First-principles data

| Compound | Symmetry | Case | experiment | Functional | Remark | Result |
|---|---|---|---|---|---|---|
| TeSeO4 | Pmc21, No. 26 | - | - | rVV10 | - | electron band mass 0.90 mₑ |
| SbCrO3 | R3c, No. 161 | - | - | HSE06 | doubtful | V/N 12.4 Å^3/atom |
| 1T-niobium diselenide | - | uniaxial strain ε = -0.75% along [1-100] | unstrained NbSe2 (P-6m2): volume 21.56 Å³/atom (diffraction) | r²SCAN+D3(BJ) | - | V/N 21.7 Å^3/atom |
| Sn3PbSi2 | Imm2, No. 44 | - | - | r²SCAN+rVV10 | - | density of states within about 0.2 eV of the Fermi energy 0.042 states/eV per atom |
| La2InCuSi2 | P-6m2 | on the lattice of La2AgCuSi2 | - | r2SCAN | doubtful: two programs disagree under PBEsol | intraband plasma frequency ω_p (E ∥ c) 1.950 eV; (ρλ)_c 32.27 10⁻¹⁶ Ω m² |
| ordered chalcopyrite zinc tin phosphide | - | uniaxial strain ε = +3% along [110] | - | r2SCAN | - | energy relative to the unstrained structure 6.839 meV/atom; uniaxial stress σ (positive in tension) 3.180 GPa |
| CrCu3Se4 | P-43m | - | - | HISS | - | calculated electronic band gap 0.00 eV |
| Mg2HgZnTe4 | Pmm2, No. 25 | +0.8% equibiaxial strain in (100) | - | PBEsol | - | energy relative to the unstrained structure 0.880 meV/atom; average in-plane stress (tensile positive) 0.547 GPa |
| Y2AlInO6 | Cm, No. 8 | - | - | MACE-MPA-0 (machine-learned potential) | - | V/N 13.2 Å^3/atom |
| OsHBr6 | C2/m, No. 12 | under 4 GPa | - | HSE06+D3(BJ) | - | net spin moment 0.00 μB per atom |
| MgHg2ZnTe4 | R3m, No. 160 | - | - | PBE0 | - | calculated electronic band gap 1.35 eV |
| BaTiAs2 | P63/mmc, No. 194 | +2.4% equibiaxial strain in (0001) | - | HISS | - | density of states within about 0.2 eV of the Fermi energy 0.114 states/eV per atom; average in-plane stress (tensile positive) 2.608 GPa |
| In4Co | I4/mmm | - | - | HSE12s | - | V/N 21.7 Å^3/atom |
| LiScAuAl | F-43m, No. 216 | - | - | TASK | - | m_h* (harmonic average over directions) 0.395 mₑ |
| NiAg3In2 | Pm, No. 6 | in the AuAg3In2 lattice | - | r2SCAN | - | density of states within about 0.2 eV of the Fermi energy 0.362 states/eV per atom; direction-averaged Drude plasma frequency 5.409 eV; direction-averaged resistivity scaling figure of merit (ρ_0λ) 13.51 10⁻¹⁶ Ω m² |
| SrPbAlNbO6 | F-43m | - | - | mBJ | - | electron band mass 1.37 mₑ |
| Al2AsP | R3m, No. 160 | - | - | LDA | - | m_h* (harmonic average over directions) 0.309 mₑ |
| Cu2Al2SeS3 | C2, No. 5 | - | - | SOGGA | - | E_f -0.72 eV atom⁻¹ |
| Hf2AgIn | P4/mmm, No. 123 | - | - | PBEsol | - | V/N 19.7 Å^3/atom |
| CaTiPt2Sn | I-4m2, No. 119 | - | - | PET-MAD-S 1.6 (machine-learned potential) | - | frequency of the lowest Γ-point optical mode (negative values denote imaginary frequencies) 80.88 cm⁻¹ |
| NaCd2GaSe2S2 | Fmm2 | - | - | N12 | - | electron band mass 0.17 mₑ |
| CaYCdAg | F-43m, No. 216 | - | - | TPSS | - | density of states within about 0.2 eV of the Fermi energy 0.738 states/eV per atom; mean magnitude of the group velocity on the Fermi surface 4.690 10⁵ m/s |
| CdSnO3 | P21/m | -0.75% uniaxial strain along [010] | - | r2SCAN | without LO-TO splitting | maximum zone-center phonon frequency (no LO-TO splitting) 681 cm⁻¹ |
| Nb2GeC MAX phase | P63/mmc | - | - | r2SCAN | - | V/N 14.4 Å^3/atom |
| RuPt3 | Pm-3m | - | - | HSE06 | - | E_f 0.09 eV atom⁻¹ |
| Cd4S2SeTe | P3m1, No. 156 | - | - | Stillinger-Weber (force field) | - | elastic constant C44 28.81 GPa; VRH Poisson's ratio 0.260; polycrystalline longitudinal elastic wave velocity v_l 4.156 km s⁻¹; transverse wave speed c_T in a polycrystalline solid 2.367 km s⁻¹; Debye temperature Θ_D from the average sound velocity 259.1 K |
| Pb3Si4 | R-3m, No. 166 | - | - | r2SCAN | - | crystal density 6.147 g/cc; mean nearest-neighbor separation 2.551 Å; a 4.303 Å; cell length c 74.17 Å; mean bond length between the Pb site and its 4 nearest neighbours 2.692 Å |
| BaB2PbO6 | R-3 | - | - | r²SCAN+rVV10 | - | V/N 13.6 Å^3/atom |
| LiScPd2 | P4/mmm, No. 123 | - | - | PBEsol | doubtful: the cell and its end members may not have kept one structure | formation energy referenced to the Pm-3m phases of ScPd and LiPd -83.70 meV/atom |
| TiTe2 | I4/mmm | - | TiTe2 (P-3m1): band gap 0 eV (metallic, no gap) | HSE06 | - | calculated electronic band gap 0.00 eV |
| TiMo5Ge2 | P-4m2, No. 115 | - | - | optB88-vdW | - | density of states within about 0.2 eV of the Fermi energy 0.497 states/eV per atom |
| WPd2Ag | P4/mmm, No. 123 | +0.75% equibiaxial strain in (001) | - | PBEsol | - | V/N 15.3 Å^3/atom |